Calculated properties

crystal	space group	system	measured	functional	result
CaO3Ta	Pm-3m, #221	-	-	PBEsol	lowest optical phonon at the zone centre (negative if imaginary) -83.66 cm⁻¹
HfZrO4	P-4m2	+3.6% uniaxial strain along [001], other dimensions held	-	HSE06@PBE	computed band gap 6.39 eV
BSi2V	R3m, #160	-	-	PBE	formation energy 0.13 eV/atom
F6LiRh	R-3, #148	-	volume = 12.33 Å³/atom (diffraction)	MACE-MPA-0 (machine-learned potential)	volume 13.6 Å³/atom
LaPt3Ga2	P6/mmm	+3% biaxial strain in the (0001) plane	-	r2SCAN	volume 19.0 Å³/atom
δ-NW	P-6m2, #187	under biaxial strain of +2% in the (0001) plane, other dimensions fixed	-	PBEsol	density of states within about 0.2 eV of the Fermi level 0.512 states/eV per atom; mean Fermi velocity 7.024 10⁵ m/s; energy relative to the unstrained cell 21.31 meV/atom; mean in-plane stress, positive in tension 16.22 GPa
Ga2InP3	Cm, #8	+0.75% uniaxial deformation along [100]	-	PBEsol	longest distance from Ga to its first shell of neighbours 2.405 Å; mean transverse strain -0.188 %
PbSi9	R3m, #160	at 6 GPa	-	PBE	volume 20.6 Å³/atom